Calculated properties

Formula & Symmetry & System & Method & Remark & Result & experiment \\
\hline
LiBaB9O15 & R-3c, No. 167 & - & DFT-PBE & - & volume per atom 12 A^3/atom & volume = 11.43 Å³/atom (diffraction) \\
Bi2CdS4 & C2/m & - & DFT-PBEsol & - & volume per atom 24 A^3/atom & - \\
2H-SnS2 & P-3m1, No. 164 & - & revPBE+D3 & of the electrons alone, at long wavelengths & optical index n 2.94; Δn 0.220 & refractive index = 2.85 (in the basal plane), size of the birefringence = 0.69 (CdI2 type, single crystal, at 690 nm) \\
ulexite (NaCaB5O6(OH)6·5H2O) & - & - & DFT (LDA) & - & E_form -1.9 eV atom⁻¹ & - \\
antifluorite Na2S & Fm-3m & - & DFT-PBEsol & - & volume per atom 23 A^3/atom & volume = 23.39 Å³/atom (diffraction) \\
Pb2Nb2O3(SeO3)4 & C2/c & - & rVV10 & - & E_form -1.6 eV atom⁻¹ & - \\
spinel ZnCr2O4 & - & on the r2SCAN structure & hybrid DFT (HSE06) & on the structure from r²SCAN, of the electrons alone, at long wavelengths & optical index n 2.09; Δn 0.000 & - \\
SrSn2Se4 & Fdd2, No. 43 & - & r2SCAN+D3 & it relaxed far from the starting structure & E_form -1.0 eV atom⁻¹ & - \\
C15 NbCo2 & Fd-3m & - & rev-vdW-DF2 & - & volume per atom 12 A^3/atom & volume = 12.95 Å³/atom (diffraction) \\
m-LaVO4 & - & - & r2SCAN+D3 & - & maximum phonon frequency at Γ with the non-analytical term correction 949 cm^-1 & - \\
wurtzite CdS & - & on the r2SCAN+rVV10 structure & LC-ωPBE & - & calculated direct band gap 7.07 eV & band gap = 2.42 eV (hexagonal) \\
Cs2AgBiBr6 & Fm-3m & - & PBE+D3 & the highest polar mode's & TO(Γ) frequency 142 cm^-1 & - \\
BiTeCl & P63mc, No. 186 & - & DFT-PBE & - & E_form -0.6 eV atom⁻¹ & formation enthalpy = -165.2 kJ/mol, or -0.5709 eV/atom (298 K, from decomposition vapour pressure data) \\
SrB6 & Pm-3m, No. 221 & - & r2SCAN-L & - & cell parameter a 4.185 Å & a = 4.19 Å (cubic hexaboride) \\
K3Cu3Th2S7 & Cmcm, No. 63 & - & optB86b-vdW & - & cell parameter a 4.035 Å; length of lattice vector b 13.991 Å; cell length c 24.558 Å & - \\
Tl3VS4 & I-43m, No. 217 & - & HSE06+D3 & - & volume per atom 26 A^3/atom & volume = 26.41 Å³/atom (diffraction) \\
Ba2NiWO6 & Fm-3m, No. 225 & - & rVV10 & - & longitudinal wave velocity v_l 5.55 km s⁻¹; transverse elastic wave velocity 3.01 km s⁻¹; T_D 417 K & - \\
L21 Co2TiAl & - & - & PBE0 & in its own antiferromagnetic order & magnetic moment per atom 0.0 μB/atom & saturation moment per atom = 0.185 μB \\
wurtzite ZnS & - & - & vdW-DF3-opt2 & - & E_form -0.9 eV atom⁻¹ & ZnS (β, F-43m): formation enthalpy = -203 kJ/mol \\
ZnS2 & Pa-3, No. 205 & - & B3LYP & - & E_form -0.5 eV atom⁻¹ & - \\
orthorhombic SiP & - & on the r2SCAN+rVV10 structure & RPA & - & atomization energy per atom 4.09 eV atom⁻¹ & - \\
CdMoTeO6 & P-421m, No. 113 & - & DFT-PBE & - & calculated bandgap 3.2 eV & band gap = 3.59 eV (tetragonal) \\
MnPSe3 & R-3, No. 148 & - & hybrid DFT (HSE06) & - & calculated bandgap 2.6 eV & band gap = 2.5 eV \\
M-type hexaferrite BaFe12O19 & - & - & r2SCAN0 & - & calculated bandgap 4.1 eV & - \\